When Li2BiIO6 (Fm-3m) is calculated with PBEsol, the volume per atom is 14.1 Å³ per atom. When Bi3SbTe6 (Pm, No. 6) is calculated with LDA, the volume per atom is 32.4 Å³ per atom. We ran PET-OMat-S+D3(BJ) (machine-learned potential) on CsNaHgSe2 (I-4m2, No. 119) and found that its volume per atom is 30.0 Å³ per atom. When wurtzite aluminium antimonide (+0.75% biaxial strain in the (0001) plane) is calculated with PBEsol+D3, the volume per atom is 29.0 Å³ per atom. When unstrained AlSb (F-43m) is measured, the volume is 28.86 Å³/atom (diffraction). When V2Ir3Al (P4/mmm) is calculated with PBEsol, the volume per atom is 13.4 Å³ per atom. When rutile iridium(IV) oxide (-2% uniaxial strain along [110]) is calculated with PBEsol, the volume per atom is 10.4 Å³ per atom. Measurements on unstrained IrO2 (P42/mnm) find a volume of 10.68 Å³/atom (diffraction). We ran PBEsol on Mg2In (P-62m) and found that its volume per atom is 22.6 Å³ per atom. We ran r2SCAN on BaMgYWO6 (Cm, No. 8) and found that its volume per atom is 13.3 Å³ per atom. We ran PBEsol on ordered Zn0.75Cd0.25P2 (P1, No. 1) and found that its volume per atom is 20.1 Å³ per atom. We ran PBEsol on Ba2HoSbO6 (Fm-3m, No. 225) (-3% biaxial strain in the (001) plane) (remark: not the ground state) and found that its volume per atom is 14.2 Å³ per atom. When ScGe2 (Cmcm) (+2.4% uniaxial strain along [001]) is calculated with PBEsol, the volume per atom is 18.0 Å³ per atom. We ran HSE06 on MgNiGa (I4mm, No. 107) and found that its volume per atom is 14.6 Å³ per atom. When carborundum (SiC) (Cmmm, No. 65) (at 3 GPa) is calculated with HSE06+D3(BJ), the volume per atom is 13.8 Å³ per atom. Experiment gives SiC (R3m) at ambient pressure a volume of 10.33 Å³/atom (diffraction). We ran vdW-DF3-opt2 on Nb2W5 (R-3m, No. 166) (-0.5% biaxial strain in the (0001) plane) and found that its volume per atom is 16.2 Å³ per atom. We ran PBEsol on Ta2NbV3Mn6 (Cmmm, No. 65) (remark: doubtful: it relaxed to a cell whose proportions differ from the given one's by over 8%) and found that its volume per atom is 12.7 Å³ per atom. We ran PBEsol on KLa2NbO6 (C2/m) (-1% biaxial strain in the (001) plane) and found that its volume per atom is 15.3 Å³ per atom. When Pd2GeSb (Pmc21) is calculated with r2SCAN, the volume per atom is 18.5 Å³ per atom. When Ti6PdSb (Pm-3, No. 200) is calculated with rSCAN, the volume per atom is 16.7 Å³ per atom. When InScO2 (C2/m, No. 12) is calculated with r2SCAN+D3(BJ), the volume per atom is 15.1 Å³ per atom. We ran r2SCAN on YScPdPt (Amm2) and found that its volume per atom is 20.5 Å³ per atom. We ran PET-OMAD-S (machine-learned potential) on MoRh5 (P-62m, No. 189) and found that its volume per atom is 13.7 Å³ per atom. When LiScTe2 (P3m1, No. 156) is calculated with r2SCAN, the volume per atom is 28.6 Å³ per atom. We ran HSE06 on TiNbCoSi2 (I-4m2, No. 119) and found that its volume per atom is 15.3 Å³ per atom. When cotunnite hafnium(IV) oxide (-2.4% biaxial strain in the (001) plane) is calculated with PBEsol, the volume per atom is 9.5 Å³ per atom. As measured, unstrained HfO2 (P21/c) has a volume of 11.53 Å³/atom (diffraction).